Computed values

r2SCAN+U predicts that Sr₂ScMoO₆ in C2/m (remark: has imaginary modes; without LO-TO splitting) has a highest optical phonon frequency at Γ of 818 cm⁻¹.
r2SCAN+U predicts that FeIn₂AlO₆ in R3 (remark: without LO-TO splitting) has a highest optical phonon frequency at Γ of 670 cm⁻¹.
r2SCAN gives CaAgAs in Pnma (remark: without LO-TO splitting) a highest optical phonon frequency at Γ of 231 cm⁻¹.
r2SCAN gives ZnScRhO₄ in Imma (remark: without LO-TO splitting) a highest optical phonon frequency at Γ of 648 cm⁻¹.
r2SCAN+rVV10 gives nickel gallium sulfide in P-3m1 (remark: without LO-TO splitting) a highest optical phonon frequency at Γ of 458 cm⁻¹. Experimentally, it has a highest zone-centre phonon of 450 cm⁻¹ (trigonal layered, single crystal, Raman scattering).
r2SCAN+U predicts that CsMnF₄·2H₂O in C2/c (remark: without LO-TO splitting) has a highest optical phonon frequency at Γ of 3464 cm⁻¹.
r2SCAN gives TaMnRuSn in F-43m (remark: without LO-TO splitting) a highest optical phonon frequency at Γ of 266 cm⁻¹.
r2SCAN predicts that gallium selenite in P6₃/m (remark: without LO-TO splitting) has a highest optical phonon frequency at Γ of 840 cm⁻¹.
r2SCAN predicts that Na2Ta2(P2O7)3 in P63/m (remark: without LO-TO splitting) has a highest optical phonon frequency at Γ of 1339 cm⁻¹.
r2SCAN+rVV10 predicts that C₃H₅N₉ in P-1 (remark: without LO-TO splitting) has a highest optical phonon frequency at Γ of 3380 cm⁻¹.
r2SCAN+rVV10 predicts that Bi2Sb2S3 in R-3m (remark: without LO-TO splitting) has a highest optical phonon frequency at Γ of 250 cm⁻¹.
r2SCAN+rVV10 predicts that ordered Hg₀.₅Cd₀.₅S in Pmn2₁ (remark: without LO-TO splitting) has a highest optical phonon frequency at Γ of 297 cm⁻¹.
r2SCAN predicts that Ca₂Pt₃O₈ in C2/m (remark: without LO-TO splitting) has a highest optical phonon frequency at Γ of 655 cm⁻¹.
r2SCAN+rVV10 predicts that ordered AuTe₀.₅S₀.₅ in Cm (remark: without LO-TO splitting) has a highest optical phonon frequency at Γ of 315 cm⁻¹.
r2SCAN+U predicts that KCoO₂ in P4/nmm (remark: without LO-TO splitting) has a highest optical phonon frequency at Γ of 780 cm⁻¹.
r2SCAN+rVV10 predicts that BaGe₂As₂ in P4₂mc (remark: without LO-TO splitting) has a highest optical phonon frequency at Γ of 278 cm⁻¹.